NbMoReS6, neutral S vacancy (next to 2 Mo and 1 Nb) in a sheet, 27-atom cell | HSE06 | E_vac − E_CBM 4.7 eV
monoclinic In3Ga2AlP6(100) surface (C2, #5), 12.0 Å film | r2SCAN | E_vac − E_CBM 4.0 eV
wurtzite ZnSe(11-20) surface (P6_3mc, #186), 10.1 Å film | PBE | E_vac − E_CBM 3.9 eV; vs experimental value: ZnSe (F-43m): electron affinity 4.06 eV
orthorhombic CrSBr (Pmmn, #59), free-standing 2D crystal, 2 layers | LDA | E_vac − E_CBM 5.6 eV
PbSe (Cmcm), sheet, 1 layer | LDA | E_vac − E_CBM 3.6 eV; vs experimental value: PbSe (Fm-3m): electron affinity 4.2 eV
monoclinic Si3GeC2O4 (C2, #5), free-standing 2D crystal, 2 layers | HSE06@PBE (remark: doubtful) | E_vac − E_CBM 3.9 eV
t-ZrO2(100) surface, 3.6 Å film | PBE | E_vac − E_CBM 2.7 eV; vs experimental value: ZrO2 (phase not stated): electron affinity 2.5 eV
1T-HfS2, free-standing 2D crystal, 3 layers | HSE06@PBE | E_vac − E_CBM 4.8 eV
rhombohedral In3Al2P3As2(11-20) surface (R3m, #160), 8.2 Å film | PBEsol | E_vac − E_CBM 4.1 eV
CuGaBr4 (P2/m), sheet, 2 layers | HSE06 | E_vac − E_CBM 4.7 eV
wurtzite MgTe(11-20) surface (P6_3mc, #186), 6.8 Å film | HSE06@PBE | E_vac − E_CBM 2.8 eV
cubic InAs(001) surface (Pa-3, #205), 7.4 Å film | PBEsol (remark: doubtful: the cells may differ in a second way, such as a distortion that only some of them made, so their differences needn't come from the stated change) | E_vac − E_CBM 4.0 eV; vs experimental value: InAs (F-43m): electron affinity 4.9 eV
tetragonal Bi2O2Se(101) surface (I4/mmm, #139), 11.1 Å film | PBEsol | E_vac − E_CBM 3.3 eV
monoclinic InSb3Se2Te4(010) surface (Cm, #8), 6.3 Å film | PBE | E_vac − E_CBM 4.7 eV
orthorhombic Sc2AlN3(100) surface (Cmc2_1, #36), 10.6 Å film | LDA | E_vac − E_CBM 2.1 eV
cubic double perovskite Ba2YNbO6(110) surface, 12.0 Å film | r2SCAN | E_vac − E_CBM 2.4 eV
trigonal MgCd2O3(11-20) surface (P3m1, #156), 7.0 Å film | r2SCAN | E_vac − E_CBM 4.3 eV
In4AlP4Sb (Cm), (010) surface, 8.4 Å film | PBE | E_vac − E_CBM 3.9 eV
trigonal SnSi2CGe2(11-20) surface (P3m1, #156), 7.5 Å film | PBE | E_vac − E_CBM 4.6 eV
rhombohedral ordered AlP0.5As0.5(11-20) surface (R3m, #160), 4.0 Å film | LDA | E_vac − E_CBM 3.9 eV
orthorhombic InGaAlAs3(100) surface (Imm2, #44), 10.3 Å film | HSE06@PBE | E_vac − E_CBM 4.0 eV
rhombohedral ordered In0.5Al0.5Sb(11-20) surface (R3m, #160), 9.0 Å film | HSE06@PBE | E_vac − E_CBM 3.7 eV
rhombohedral PbSnTe3(11-20) surface (R3m, #160), 8.7 Å film | PBE | E_vac − E_CBM 4.2 eV
SnGeSe4 (P2/m), sheet, 1 layer | PBE+D3(BJ) | E_vac − E_CBM 5.5 eV